Calculated properties

formula & symmetry & system & observed & method & remark & result \\
\hline
rhombohedral Tl4MnRu3O14 & R-3m & - & - & DFT (r2SCAN) & - & calculated band gap 0.0 eV \\
VS2 & I-4m2 & (001) surface & - & DFT (r2SCAN) & - & r2SCAN E_ads(H2O, molecular) -0.48 eV \\
trigonal BiSeI & P3m1 & - & BiSeI (Pnma): volume = 32.34 Å³/atom (293 K, diffraction) & rev-vdW-DF2 & - & atomic volume 35 Å³ per atom \\
monoclinic Cu2NiO4 & C2/m & - & - & DFT (r2SCAN) & the magnetic order is undecided & maximum atomic magnetic moment μ_max 0.15 μB; μ0M 0.04 T; modulus of the electron spin polarization P(EF) 28 %; energy change from FM to the most stable non-FM ordering 1 meV per magnetic atom \\
BaCaBe4N4 & P4/nbm & - & - & DFT (r2SCAN) & - & high-frequency dielectric constant ε∞ (r2SCAN) 5.00 \\
orthorhombic LaAl3C3 & Pnma & - & - & DFT (r2SCAN) & - & density 4.51 g/cm³; energy above the lowest-energy combination of other phases 39 meV per atom; cohesive energy 5.63 eV/atom \\
orthorhombic Pt2PdSi & Pnma & - & - & DFT (r2SCAN) & - & bulk modulus K 207 GPa \\
Sr2GeSi & Amm2 & - & - & r2SCAN+rVV10 & - & average formation energy E_f for a vacancy set 1.38 eV \\
triclinic CuTa12Mo11O48 & P1 & - & - & r2SCAN+U & - & atomic volume 12 Å³ per atom \\
rhombohedral NaZr3N4 & R-3m & - & - & DFT (r2SCAN) & - & modulus of rigidity (G) 103 GPa; Young's modulus 253 GPa \\
LuPa3N4 & R-3m & (0001) surface & - & DFT (r2SCAN) & - & specific surface energy 2.3 J/m^2 \\
Ba5NiBi3 & P63/mcm & - & - & DFT (r2SCAN) & - & enthalpy of formation -0.8 eV/atom \\
LiBi3O8 & Immm & (010) surface & - & r2SCAN+rVV10 & - & ionization potential 7.9 eV \\
tetragonal LiAl3As2Se2 & P-4m2 & - & - & r2SCAN+rVV10 & - & enthalpy of formation -0.9 eV/atom \\
cubic TlRaBiTeO6 & F-43m & - & - & hybrid DFT (HSE06) & - & calculated minimum vertical gap between the valence and conduction bands 2.74 eV \\
In3GaN4 & Pmc21 & - & - & DFT (r2SCAN) & - & density 6.78 g/cm³; cohesive energy 3.87 eV/atom \\
hexagonal NiAu2Tl3In3 & P-62m & - & - & DFT (PBEsol) & - & modulus of rigidity (G) 12 GPa; Young's modulus 35 GPa \\
orthorhombic CsYMgSe3 & Cmcm & - & - & r2SCAN+rVV10 & - & atomic volume 31 Å³ per atom \\
anti-Ruddlesden–Popper Ca4Bi2O & - & - & - & DFT (r2SCAN) & - & density 5.33 g/cm³; energy above the lowest-energy combination of other phases -59 meV per atom; cohesive energy 3.98 eV/atom \\
V12N13 & P-6m2 & - & - & DFT (r2SCAN) & - & atomic volume 8 Å³ per atom \\
tetragonal LiLa2CuO2Te2 & P-4m2 & substitutional Ca impurity at the La site (Ca_La) & - & a hydrogen-like model (on r2SCAN's band mass) & a hydrogen-like estimate & acceptor charge transition level referenced to the VBM 0.04 eV; depth of the deepest CTL from the closest band edge 0.04 eV \\
Ga8As7P & F-43m & (311) surface & - & DFT (r2SCAN) & - & specific surface energy 0.9 J/m^2 \\
tetragonal FeNbO4 & I41md & elements: metals & - & r2SCAN+U & - & minimum anti-site pair energy 0.04 eV \\
monoclinic LiSn2O3(OH)3(13-1) & Cm & - & - & r2SCAN+rVV10 & - & specific surface energy 1.0 J/m^2 \\